[DFT (PBEsol)] Ca2MgF6 in I4/mmm, tetragonal: calculated minimum vertical band gap = 6.507 eV
[HSE06 hybrid DFT] In2Ga2AlSb5 in I-4m2, tetragonal: calculated minimum vertical band gap = 0.727 eV, direction-averaged hole mass mh (harmonic mean) = 0.096 m_e
[HSE06 hybrid DFT] HgZn3Se3Te in R3m, rhombohedral: calculated minimum vertical band gap = 1.006 eV, direction-averaged hole mass mh (harmonic mean) = 0.239 m_e
[DD-r2SCANH] NaLiS in P4/nmm, tetragonal: calculated minimum vertical band gap = 5.333 eV
[r2SCAN+rVV10] CaWO4 in P2/c, monoclinic, (100)-plane biaxial strain: +1.6%, cell clamped out of plane: calculated minimum vertical band gap = 3.940 eV
[DFT (PBEsol)] TiSe2 in Pbca, orthorhombic (remark: doubtful: the gap is so narrow that the bands may be crossed or inverted): calculated minimum vertical band gap = 0.048 eV [expt.: TiSe2 (P-3c1): band gap = 0.09 eV (film, 3 layers, 10 K, ARPES)]
[HSE06 hybrid DFT] ZnS in P3m1, trigonal, biaxial ε∥ = -2%, (11-20) plane: calculated minimum vertical band gap = 3.440 eV [expt.: unstrained ZnS (β, F-43m): band gap = 3.6 eV (0 K)]
[r2SCAN+D4] Zn2GaPN4 in I-4, tetragonal, biaxial ε∥ = +1%, (001) plane: calculated minimum vertical band gap = 3.416 eV
[evGW@r2SCAN] Mg3ZnS4 in Cmmm, orthorhombic: calculated minimum vertical band gap = 3.328 eV
[HISS] InScO3 in R32, rhombohedral, lattice parameters set to InGaO3 values: calculated minimum vertical band gap = 6.200 eV
[HSE06 hybrid DFT] wurtzite-kesterite Cu2ZnSiS4, ε_[100] = +2%, uniaxial: calculated minimum vertical band gap = 2.942 eV, strain energy Es = 3.041 meV per atom, applied uniaxial stress (σ > 0 for tension) = 2.661 GPa [expt.: unstrained Cu2ZnSiS4 (wurtz-stannite, Pmn21): smallest direct gap = 3.32 eV (300 K)]
[SCAN+rVV10] Ga5AlAs4Sb2 in Pmm2, orthorhombic: calculated minimum vertical band gap = 0.326 eV
[DFT (PBEsol)] NaAg4Br5 in I4/mmm, tetragonal, (001)-plane biaxial strain: +1.6%, cell clamped out of plane: calculated minimum vertical band gap = 2.107 eV
[rMGGAC] Na2TeCl2Br4 in I4/m: calculated minimum vertical band gap = 2.963 eV
[DD-RSH-CAM] ScTaO4 in I-4m2, tetragonal, ε_[001] = -0.75%, uniaxial: calculated minimum vertical band gap = 5.487 eV
[HSE06 hybrid DFT] Lu3TaO7 in C2221, orthorhombic, lattice parameters set to La3TaO7 values: calculated minimum vertical band gap = 5.022 eV
[HSE06 hybrid DFT] rhombohedral BaTiO3 in R3m, rhombohedral, ε_[11-20] = +1%, uniaxial: calculated minimum vertical band gap = 4.082 eV [expt.: unstrained BaTiO3 (P4mm): smallest direct gap = 3.05 eV (298 K, optical absorption)]
[DFT-LDA] SiS2 in C2221, orthorhombic: calculated minimum vertical band gap = 2.569 eV
[DD-r2SCANH] Mg5HgO6 in P-3m1, trigonal: calculated minimum vertical band gap = 3.724 eV
[HSE06 hybrid DFT] emplectite CuBiS2, ε_[001] = -0.8%, uniaxial: calculated minimum vertical band gap = 1.459 eV [expt.: unstrained CuBiS2 (Pnma): band gap = 1.65 eV]
[HSE06 hybrid DFT] Hf2N2Se in Immm, orthorhombic: calculated minimum vertical band gap = 2.917 eV
[DSH] Au3VSe4 in P-43m, cubic, biaxial ε∥ = +0.75%, (110) plane: calculated minimum vertical band gap = 1.863 eV
[evGW@r2SCAN] YSeCl in F-43m, on the lattice of LaSeCl: calculated minimum vertical band gap = 4.477 eV, median photon energy hν for optical transitions = 7.342 eV
[DD-RSH-CAM] Mg5SSe4 in Immm, orthorhombic, at 4 GPa: calculated minimum vertical band gap = 3.181 eV